Simulation summary

* Zr2HfBa3O9 [#65]: SevenNet-l3i5 (machine-learned potential) (remark: without LO-TO splitting) highest-frequency Γ mode without LO–TO splitting 735 cm^-1
* Al3PAsSb [#156]: HSE06 calculated E_gap 1.24 eV
* Ga3PAs2 [#8], uniaxially strained by -1.2% along [001]: PBE+D3(BJ) direction-averaged hole mass mh (harmonic mean) 0.145 m₀, E(ε) − E(0) 0.983 meV/atom, longitudinal stress in uniaxial tension (+) or compression (−) -1.145 GPa
* L21 InCu2La, uniaxial ε_[111] = -4.5%, ε⊥ = 0: WC lowest ω_opt(Γ) (< 0 if imaginary) 108.0 cm^-1
* PbI4 [#215]: r²SCAN+D3(BJ) calculated E_gap 0.00 eV
* FeNa2O3 [#36], (001) biaxial strain, ε = +0.5%: LDA+U calculated E_gap 0.52 eV
* Mn2Nb Laves phase, without spin polarization: PBE N(E) within ~0.4 eV of EF 1.492 states/eV per atom, energy relative to the FM-initialized state 0.81 meV per Mn atom
* Mo3Cu [#166]: EAM (force field) (remark: doubtful: it relaxed to a cell whose proportions differ from the given one's by over 8%; without LO-TO splitting) highest-frequency Γ mode without LO–TO splitting 205 cm^-1
* MgZnO2 [P3m1], +1.5% biaxial strain in the (0001) plane, other dimensions held: PBE static dielectric constant 8.4
* chalcopyrite ZnSiAs2, (001) biaxial strain, ε∥ = -3%, ε⊥ = 0: PET-OMat-S (machine-learned potential) E(ε) − E(0) 20.49 meV/atom, direction-averaged in-plane stress σip (positive for tension) -5.282 GPa
* anatase HfO2, (001) biaxial strain, ε = -1%: PBEsol E(ε) − E(0) 2.667 meV/atom, direction-averaged in-plane stress σip (positive for tension) -2.941 GPa
* TiZr2Se6 [#164]: LDA calculated E_gap 0.00 eV
* ZnIr2Si2 [#164]: PET-MAD-S 1.6 (machine-learned potential) (remark: without LO-TO splitting) highest-frequency Γ mode without LO–TO splitting 351 cm^-1
* AlTi3B [#221], uniaxially strained by -2.4% along [110]: MS2 calculated E_gap 0.00 eV
* PbRuBa2O6 [#123]: PBEsol B0 110 GPa
* Zn3Na2Te4 [#215], (111) biaxial strain, ε = +0.5%: HSE06@PBE calculated E_gap 1.85 eV
* cubic GeSe: RPBE V/N 24.2 Å³ per atom [observed: GeSe (Pnma): volume 22.57 Å³/atom (diffraction)]
* SnZnO3 [#155], under 5 GPa: PBE electron effective mass m* 0.17 m₀
* Fe6GaSn [P-6m2], spins ferromagnetic: r2SCAN net magnetization 1.87 μB/atom
* GeSi4 [#5]: HSE06@PBE calculated E_gap 1.09 eV [observed: Si0.8Ge0.2 (alloy, amorphous): optical gap 1.62 eV (film, hydrogenated (a-Si1-xGex:H), glow discharge)]
* SiSn [#8], (001) biaxial strain, ε = +0.75%: r2SCAN cell parameter a 14.14 angstrom, lattice constant b 4.242 angstrom, unit-cell parameter c 5.998 angstrom, D_calc 4.488 g/cm3, mean nearest-neighbour (NN) spacing 2.502 angstrom, shortest Si–neighbor distance in the first coordination shell 2.362 angstrom
* TaNaSO2 [#123]: PBE (remark: doubtful) direction-averaged hole mass mh (harmonic mean) 0.502 m₀
* WHfO5 [#31]: r2SCAN distance from Hf to its farthest first-shell neighbor 2.106 angstrom
* NiSi [#59]: PBE V/N 11.7 Å³ per atom [observed: NiSi (Pnma): volume 12.15 Å³/atom (diffraction)]